## SrCa3MgIn3 [R3m, No. 160], R3m configuration, 25% heteroatomic pairs
PBEsol results
formation energy from the elements: -0.40 eV atom⁻¹

## MgSn2Cl6 [C2/m, No. 12]
vdW-DF2 results
remark: doubtful: it includes the strain energy of another functional's geometry
formation energy from the elements: -1.62 eV atom⁻¹

## MoCo2IrSi5 [Cm, No. 8]
BEEF-vdW results
remark: doubtful: it includes the strain energy of another functional's geometry
formation energy from the elements: -0.35 eV atom⁻¹

## BaHfAs2O8 [C2/m]
mBEEF results
formation energy from the elements: -2.53 eV atom⁻¹

## Cs3K2AgSb2 [R-3m, No. 166]
r2SCAN results
formation energy from the elements: -0.55 eV atom⁻¹

## Cd3MgO4 [Cmmm]
r2SCAN results
formation energy from the elements: -1.64 eV atom⁻¹

## bismuth sulfide (Bi2S3) [R-3m, No. 166]
PET-OMAD-S (machine-learned potential) results
formation energy from the elements: 0.15 eV atom⁻¹
measured: Bi2S3 (Pnma): formation enthalpy = -143 kJ/mol, or -0.297 eV per atom

## Cs3RbSe2 [Fmmm]
LDA results
remark: doubtful: it includes the strain energy of another functional's geometry
formation energy from the elements: -1.07 eV atom⁻¹

## Ba2YZrO6 [C2/m]
SCAN results
remark: doubtful: it includes the strain energy of another functional's geometry
formation energy from the elements: -3.38 eV atom⁻¹

## L12 ScGa3
r²SCAN-L results
remark: doubtful: it includes the strain energy of another functional's geometry
formation energy from the elements: -0.46 eV atom⁻¹

## Sn5Ge2C3 [R3m]
r2SCAN results
formation energy from the elements: 0.59 eV atom⁻¹

## Pb3Cu2Zn2P4 [P-3m1, No. 164]
AM05 results
remark: doubtful: it includes the strain energy of another functional's geometry
formation energy from the elements: -0.07 eV atom⁻¹